First-principles data

formula, space group, case, theory, result, experiment
SrNb2Se4, P212121, (010) surface, DFT (r2SCAN), specific surface energy 0.75 J m-2, -
Zn5Ga10Ge5As6P14, P1, -, DFT (r2SCAN), calculated band gap 1.43 eV, -
AcAl4, Imma, -, DFT (r2SCAN), crystallographic density Dx 4.95 g/cm3; signed distance to the hull of all other phases (positive above) 109 meV/atom; cohesion energy 3.82 eV/atom; D(EF) 0.37 per eV per atom, -
K4ZnO3, P-1, -, DFT (r2SCAN), mean atomic volume 19.1 Å³ per atom, -
CsSiCl2F3, C2, -, r2SCAN+rVV10, total magnetic moment per atom 0.00 μB per atom, -
thulium hafnate, Ama2, -, hybrid DFT (HSE06), static relative permittivity 22.1, -
CdIn32Sn8S31, P1, -, DFT (r2SCAN), formation energy from the elements -0.62 eV/atom, -
LaBiO4, P21/c, -, DFT (r2SCAN), bulk modulus 125 GPa, -
ScZrCu2As3(0001) slab, P63mc, -, DFT (r2SCAN), specific surface energy 0.67 J m-2, -
As2S9, R32, -, DD-RSH-CAM with spin-orbit coupling, calculated energy by which the lowest direct gap exceeds the band gap with the DD-RSH-CAM functional 0.07 eV, -
V2Re(213) slab, I4/mmm, -, DFT (LDA), specific surface energy 3.80 J m-2, -
Ba9As2Se6(130) slab, Cmcm, -, DFT (r2SCAN), specific surface energy 0.39 J m-2, -
CaCu2SiS4, I-42m, -, hybrid DFT (HSE06), calculated minimum direct band gap 3.30 eV; crystallographic density Dx 3.36 g/cm3; signed distance to the hull of all other phases (positive above) 9 meV/atom, -
Na6AlB26N26H6(BH4)3, P3, -, r2SCAN+rVV10, total magnetic moment per atom 0.00 μB per atom, -
NaNbS6(130) slab, Cc, -, r2SCAN+rVV10, specific surface energy 0.30 J m-2, -
Ba2Ir9Al9, P4/nmm, -, DFT (r2SCAN), shear elastic modulus 53 GPa; Young's modulus (Y) 125 GPa, -
Ti2TaO2N, P3121, -, DFT (r2SCAN), shear elastic modulus 160 GPa; Young's modulus (Y) 396 GPa, -
KW2O4F5, I-42m, -, HSE06+D3, total magnetic moment per atom 0.00 μB per atom, -
PbZn6Pd7F42, P1, -, r2SCAN0, formation energy from the elements -1.96 eV/atom, -
RbScO2, P63/mmc, -, DFT (r2SCAN), Wulff shape elongation 1; Wulff shape flatness 1; largest {hkl} Wulff area fraction 50 %; weighted surface energy of the Wulff shape 0.69 J m-2; E_f of a 5 nm nanoparticle -2.853 eV/atom; equilibrium crystal shape (ECS) sphericity Ψ 0.93, -
B6PoO12, R-3, -, DFT (r2SCAN), shear elastic modulus 19 GPa; Young's modulus (Y) 44 GPa, -
Zr3Co39Ga38, P4/m, -, DFT (r2SCAN), signed distance to the hull of all other phases (positive above) 46 meV/atom; cohesion energy 4.05 eV/atom; D(EF) 0.32 per eV per atom, -
LaAlBr6, P-1, -, DFT (r2SCAN), shear elastic modulus 2 GPa; Young's modulus (Y) 6 GPa, -
SrRuO3, Cmcm, -, DFT (r2SCAN), bulk modulus 168 GPa, "SrRuO3 (orthorhombic perovskite, Pnma): bulk modulus 192 GPa (powder, 300 K, high-pressure XRD equation of state)"